Computed values

orthorhombic ZnPtO2 (space group No. 53)
functional: r2SCAN meta-GGA
density: 9.90 g/cm³
cohesive energy: 4.23 eV/atom

orthorhombic NbWCo2 (space group No. 65)
functional: r2SCAN meta-GGA
volume: 13.8 Å³/atom

(112) tetragonal rhodium monoboride surface (space group No. 109)
functional: r2SCAN meta-GGA
surface energy: 1.74 J/m2

tetragonal MnAlN2 (space group No. 122), double counting: following, bands: r2scan, kelvin: 600
functional: r²SCAN+DMFT at 600 K
magnetic ions' share of the states at the poorer edge of the gap by DMFT, taken as 0 if there is no gap or a wide band sets it: 0.00 %

orthorhombic InAl(OH)2F4 (space group No. 74)
functional: derived from DFT (r²SCAN)
band gap of the r2SCAN run from which G0W0 starts: 4.53 eV

tetragonal Mn3TiN3 (space group No. 129)
functional: r2SCAN meta-GGA
volume: 10.3 Å³/atom

monoclinic GaTi2TaO8 (space group No. 10)
functional: DD-r²SCANH with spin-orbit coupling
excess of the least direct gap over the band gap by DD-r2SCANH: 0.00 eV

Cr2ZnGe (space group P63/mmc)
functional: r2SCAN meta-GGA
volume: 15.7 Å³/atom

triclinic Cu2AgP2 (space group No. 1)
functional: r²SCAN+rVV10
volume: 15.4 Å³/atom

trigonal Li3O (space group No. 164)
functional: r2SCAN meta-GGA
density: 1.35 g/cm³
energy above competing phases: 20 meV/atom
cohesive energy: 3.36 eV/atom
states at Fermi level: 0.11 per eV per atom

triclinic K2Nb3SbO11 (space group No. 1)
functional: r2SCAN meta-GGA
volume: 12.5 Å³/atom

CuBeO2 (space group P42/mmc), (102) surface
functional: r2SCAN meta-GGA
surface energy: 1.32 J/m2

tetragonal La2YFe4Rh2Si6 (space group No. 139)
functional: r2SCAN meta-GGA
largest atomic moment: 2.35 μB
magnetisation: 0.00 T
size of the spin polarisation at Fermi level: 0.00 %
lead of parallel spins over the best other order: -28.6 meV per magnetic atom

tetragonal Ba2Ru2ZnSb4 (space group No. 139)
functional: r2SCAN meta-GGA
volume: 32.0 Å³/atom

CaSc5Mn3 (space group P21/m)
functional: r2SCAN meta-GGA
formation energy: 0.00 eV/atom

orthorhombic Sc2RhIr11Sn2B2 (space group No. 25)
functional: r2SCAN meta-GGA
magnetic moment: 0.00 μB/atom

spinel cobalt chromite
functional: r²SCAN+U
bulk modulus: 198 GPa
experiment: bulk modulus 209 GPa (powder, synchrotron XRD in diamond anvil cell)

monoclinic Fe2PdSb6 (space group No. 4)
functional: r²SCAN+rVV10
largest atomic moment: 1.54 μB
magnetisation: 0.00 T
size of the spin polarisation at Fermi level: 0.00 %
lead of parallel spins over the best other order: -43 meV per magnetic atom

GeIrO4 (space group P-421m)
functional: r2SCAN meta-GGA
largest atomic moment: 0.32 μB
magnetisation: 0.00 T
size of the spin polarisation at Fermi level: 0.00 %
lead of parallel spins over the best other order: -15 meV per magnetic atom

orthorhombic ZnFeO2 (space group No. 43)
functional: r²SCAN+U
shear modulus: 27 GPa
Young's modulus: 76 GPa

monoclinic ScV2O6 (space group No. 8)
functional: r²SCAN+U+rVV10
formation energy: -2.78 eV/atom

K5Hg3Sn2Bi (space group Cmc21), (110) surface
functional: r²SCAN+rVV10
surface energy: 0.30 J/m2

Th2Fe2In (space group Cmmm), (131) surface
functional: r2SCAN meta-GGA
surface energy: 1.33 J/m2

trigonal GeSb4Se4 (space group No. 164)
functional: r²SCAN+D4
bulk modulus: 30 GPa

tetragonal Pt4Si (space group No. 139)
functional: r2SCAN meta-GGA
volume: 15.4 Å³/atom

monoclinic AuV3O6 (space group No. 12)
functional: r²SCAN+U
remark: the magnetic order is undecided
largest atomic moment: 1.14 μB
magnetisation: 0.34 T
size of the spin polarisation at Fermi level: 61 %
lead of parallel spins over the best other order: 5 meV per magnetic atom

In2Te3 (space group R3m), no spin
functional: r²SCAN+rVV10
formation energy: -0.39 eV/atom
experiment: In2Te3 (F-43m): formation enthalpy -47 kcal/mol (298 K)

tetragonal ScVN2 (space group No. 141)
functional: DFT (PBEsol)
bulk modulus: 248 GPa

(10-10) hexagonal trimanganese silicide surface (space group No. 194)
functional: r2SCAN meta-GGA
work function: 4.42 eV

(11-20) hexagonal Hg3AsS4Cl surface (space group No. 186)
functional: r²SCAN+rVV10
surface energy: 0.53 J/m2

monoclinic Pd2Pt2In (space group No. 15)
functional: r2SCAN meta-GGA
formation energy: -0.35 eV/atom

tetragonal SrRhAl (space group No. 139)
functional: r2SCAN meta-GGA
magnetic moment: 0.00 μB/atom